With GGA-PBEsol, we obtain for TiZrHf2O8 in P-42m (-1.2% equibiaxial strain in (001)) a volume of 10 Å³/atom.
Calculations on 1T-HfSe2 in P-3m1 (-1.5% equibiaxial strain in (0001)) with DFT-LDA yield a volume of 23 Å³/atom.
With GGA-PBEsol, we obtain for PtPdSi in P-62m a volume of 14 Å³/atom.
With DFT-LDA, we obtain for PbCsClBr2 in P4/mmm a volume of 37 Å³/atom.
Calculations on AlGa5As6 in Cm (+1.6% [001] uniaxial strain) with GGA-PBEsol yield a volume of 23 Å³/atom.
Experimentally, Nb2SrBa3O9 (P63/mmc) has a volume of 16.33 Å³/atom (diffraction). With PET-MAD-S 1.6 (machine-learned potential), we obtain for Nb2SrBa3O9 in P-3m1 a volume of 16 Å³/atom.
Calculations on ordered Sn0.375Ge0.625 in P3m1 (+1% equibiaxial strain in (0001)) with vdW-DF-cx yield a volume of 28 Å³/atom.
Calculations on Fe4TaCa in F-43m (+3% equibiaxial strain in (001)) with MACE-MPA-0 (machine-learned potential) yield a volume of 15 Å³/atom.
Calculations on MoHfN2 in Pnnm (+1% [010] uniaxial strain) with PET-OMAD-S (machine-learned potential) yield a volume of 11 Å³/atom.
With r2SCAN meta-GGA, we obtain for ordered Ge1.5Si1.5N4 in P31c a volume of 11 Å³/atom.
Calculations on Ga4TeSe2S in P3m1 with PBE+D3 yield a volume of 26 Å³/atom.
Experimentally, VN (Fm-3m) has a volume of 8.77 Å³/atom (diffraction). Calculations on WC-type VN with GGA-PBEsol yield a volume of 8 Å³/atom.
With MACE-MPA-0 (machine-learned potential), we obtain for Al8Ni7Co in Pmmm (-1% equibiaxial strain in (001)) a volume of 12 Å³/atom.
With SevenNet-0 (machine-learned potential), we obtain for Al3Y2BN6 in Cm a volume of 12 Å³/atom.
Calculations on GaIn2N3 in Imm2 with PET-MAD-S 1.6 (machine-learned potential) yield a volume of 14 Å³/atom.
In experiments on CoFe (Pm-3m), the volume is 11.66 Å³/atom (diffraction). With GGA-PBEsol, we obtain for CoFe in P-6m2 a volume of 10 Å³/atom.
Calculations on Mg4Sb2O in I4/mmm with SevenNet-l3i5 (machine-learned potential) yield a volume of 19 Å³/atom.
With PET-OMAD-S (machine-learned potential), we obtain for Ta2MoCd in Fm-3m a volume of 17 Å³/atom.
Experiment gives BaGe (Cmcm) a volume of 32.45 Å³/atom (diffraction). Calculations on BaGe in Cmcm with GGA-PBEsol yield a volume of 32 Å³/atom.
With DFT-LDA, we obtain for CdSnSeTe in R3m a volume of 30 Å³/atom.
When TiRh (P4/mmm) is measured, the volume is 14.60 Å³/atom (diffraction). With revPBE, we obtain for B2 TiRh in Pm-3m a volume of 15 Å³/atom.
Calculations on KNa4CuSb2 in R-3m with GGA-PBEsol yield a volume of 28 Å³/atom.
Calculations on hexagonal perovskite MgCsCl3 (-4.5% equibiaxial strain in (0001)) with revTPSS yield a volume of 27 Å³/atom.
Measurements on VTaO5 (Pnma) find a volume of 16.19 Å³/atom (diffraction). Calculations on VTaO5 in P2/m with GGA-PBE (remark: doubtful: it relaxed to a cell whose proportions differ from the given one's by over 8%) yield a volume of 16 Å³/atom.